{"compound": "wolframite-type NbScO4", "method": "PBEsol", "calculated band gap [eV]": 3.53, "lab value": "optical gap = 4.8 eV (from a fit with excitons, not a Tauc plot, at room temperature, by diffuse reflectance, on a powder)"}
{"compound": "Ta3In", "space_group": "P4/mmm", "system": "+1.6% uniaxial strain along [001]", "method": "r²SCAN", "D(E) averaged from about 0.2 eV below to about 0.2 eV above E_F [states/eV per atom]": 0.518, "Fermi velocity averaged over the Fermi surface [10⁵ m/s]": 4.055, "polarization-averaged intraband plasma energy [eV]": 3.920, "ω_p (basal plane) [eV]": 4.404, "Drude ħω_p (c-axis component) [eV]": 2.703, "direction-averaged ρλ [10⁻¹⁶ Ω m²]": 16.55}
{"compound": "Rh4Bi4Se3S", "space_group": "R3", "system": "-0.8% uniaxial strain along [11-20]", "method": "HSE06", "calculated smallest direct gap [eV]": 1.266}
{"compound": "Cu2BaGeSe4", "space_group": "No. 23", "system": "+1.5% equibiaxial strain in (001), other strain components zero", "method": "PBEsol", "remark": "without LO-TO splitting", "highest phonon wavenumber at q = 0 (without LO–TO splitting) [cm^-1]": 274}
{"compound": "Ga2B5As2Sb5", "space_group": "No. 160", "method": "HSE06", "enthalpy of formation [eV per atom]": 0.30}
{"compound": "PtRhLaCa", "space_group": "No. 38", "system": "constrained to the CaLaRhNi lattice", "method": "r²SCAN", "lowest zone-center optical phonon frequency (negative if imaginary) [cm^-1]": 69.26}
{"compound": "Nb5Ta", "space_group": "No. 65", "method": "r²SCAN", "D(E) averaged from about 0.2 eV below to about 0.2 eV above E_F [states/eV per atom]": 1.405, "shear modulus (VRH average) [GPa]": 37.10, "Young's modulus (Voigt–Reuss–Hill average) [GPa]": 104.1, "Poisson's ratio (Hill)": 0.403, "longitudinal sound velocity v_l (polycrystalline) [km/s]": 4.808, "speed of sound (shear waves, polycrystal) [km/s]": 1.935}
{"compound": "FeC2N2Se2", "space_group": "C2/m", "method": "PBEsol+SOC", "remark": "not the ground state", "calculated band gap [eV]": 0.00}
{"compound": "Ca2IrSi", "space_group": "Amm2", "method": "OFR2", "calculated band gap [eV]": 0.00}
{"compound": "CuRhIr2", "space_group": "No. 119", "method": "LDA", "D(E) averaged from about 0.2 eV below to about 0.2 eV above E_F [states/eV per atom]": 0.984, "Fermi velocity averaged over the Fermi surface [10⁵ m/s]": 3.802}
{"compound": "Ni2Zr2Y", "space_group": "No. 139", "method": "r²SCAN", "remark": "without LO-TO splitting", "highest phonon wavenumber at q = 0 (without LO–TO splitting) [cm^-1]": 261}
{"compound": "Ru4La2Si3GeN2", "space_group": "No. 38", "method": "PBEsol", "enthalpy of formation [eV per atom]": -0.83}
{"compound": "CuAuSn", "space_group": "I4/mmm", "system": "+3% uniaxial strain along [110]", "method": "r²SCAN", "D(E) averaged from about 0.2 eV below to about 0.2 eV above E_F [states/eV per atom]": 0.292, "strain energy E_s [meV atom⁻¹]": 2.942, "uniaxial tensile stress (negative in compression) [GPa]": 1.659}
{"compound": "Re3N", "space_group": "No. 187", "method": "HISS", "D(E) averaged from about 0.2 eV below to about 0.2 eV above E_F [states/eV per atom]": 0.343, "Fermi velocity averaged over the Fermi surface [10⁵ m/s]": 7.354}
{"compound": "V3MoSi2", "space_group": "Fmm2", "method": "PBEsol", "average volume per atom [Å³/atom]": 13.3}
{"compound": "Zr5TiN6", "space_group": "P-3m1", "method": "LDA", "remark": "doubtful: it includes the strain energy of another functional's geometry", "enthalpy of formation [eV per atom]": -2.15}
{"compound": "BaC2", "space_group": "No. 15", "method": "r²SCAN", "mass density [g cm⁻³]": 3.837, "mean distance to the closest neighbouring atom [Å]": 1.824, "unit-cell parameter a [Å]": 7.544, "b lattice parameter [Å]": 4.817, "c [Å]": 8.078, "cell angle beta (conventional cell) [degrees]": 107.9, "lab value": "BaC2 (I4/mmm): density = 3.9 g/cm³ (X-ray density)"}
{"compound": "Pd2PtMg", "space_group": "No. 123", "system": "-1% (001) biaxial strain", "method": "r²SCAN", "D(E) averaged from about 0.2 eV below to about 0.2 eV above E_F [states/eV per atom]": 0.940, "Fermi velocity averaged over the Fermi surface [10⁵ m/s]": 3.907, "strain energy E_s [meV atom⁻¹]": 1.098, "avg. in-plane stress (+ = tension) [GPa]": -1.303}
{"compound": "Sc3Al", "space_group": "I4/mmm", "method": "OFR2", "enthalpy of formation [eV per atom]": -0.21}
{"compound": "Al2In2La", "space_group": "No. 139", "method": "HSE12s", "D(E) averaged from about 0.4 eV below to about 0.4 eV above E_F [states/eV per atom]": 0.426, "highest Gamma-point phonon wavenumber of the calculated cell [cm^-1]": 255.6}
{"compound": "TlScK2I6", "space_group": "No. 146", "method": "PBEsol", "calculated smallest direct gap [eV]": 2.255}
{"compound": "Ag2BaSiS2Te2", "space_group": "No. 5", "system": "+0.8% (001) biaxial strain", "method": "PBEsol", "average volume per atom [Å³/atom]": 26.3}
{"compound": "AgCd2AlTe4", "space_group": "I-42m", "system": "+3% biaxial strain in the (001) plane", "method": "HSE06", "remark": "without LO-TO splitting", "highest phonon wavenumber at q = 0 (without LO–TO splitting) [cm^-1]": 301}
{"compound": "BaCoNiAs2", "space_group": "I-4m2", "method": "PBEsol", "remark": "without LO-TO splitting", "highest phonon wavenumber at q = 0 (without LO–TO splitting) [cm^-1]": 266}
{"compound": "zinc-blende BeTe", "method": "LDA", "remark": "without LO-TO splitting", "highest phonon wavenumber at q = 0 (without LO–TO splitting) [cm^-1]": 488, "lab value": "BeTe (F-43m): highest zone-centre phonon = 461 cm⁻¹ (film, Raman scattering)"}
{"compound": "CuC4N2H4Cl2", "space_group": "C2/m", "system": "at 3 GPa", "method": "r2SCANh", "highest spin moment of any atom [Bohr magnetons]": 0.657}
{"compound": "Al2CaAs2", "space_group": "No. 166", "method": "vdW-DF3-opt2", "remark": "doubtful: it includes the strain energy of another functional's geometry", "enthalpy of formation [eV per atom]": -0.73}
{"compound": "SrAg2SeTe", "space_group": "P3m1", "method": "PET-OMAD-S (machine-learned potential)", "lowest zone-center optical phonon frequency (negative if imaginary) [cm^-1]": 42.52}
{"compound": "Cu2InGa", "space_group": "P4/mmm", "system": "on the lattice of Ir2InGa", "method": "HSE06", "lowest zone-center optical phonon frequency (negative if imaginary) [cm^-1]": 83.28}
{"compound": "AlFeMnW", "space_group": "No. 216", "system": "+2% (001) biaxial strain", "method": "optB88-vdW", "average volume per atom [Å³/atom]": 12.9}
{"compound": "Al4CuRh3", "space_group": "No. 123", "method": "SevenNet-0 (machine-learned potential)", "shear modulus (VRH average) [GPa]": 33.46, "Young's modulus (Voigt–Reuss–Hill average) [GPa]": 94.11, "elastic modulus C11 [GPa]": 205.9, "elastic modulus C12 [GPa]": 156.9, "elastic modulus C13 [GPa]": 154.0, "elastic modulus C33 [GPa]": 177.0}
{"compound": "MgZn3S3Se", "space_group": "Amm2", "system": "-1% biaxial strain in the (001) plane", "method": "r²SCAN", "distance from Se to its farthest first-shell neighbor [Å]": 2.453, "strain perpendicular to the (001) plane [%]": 1.224}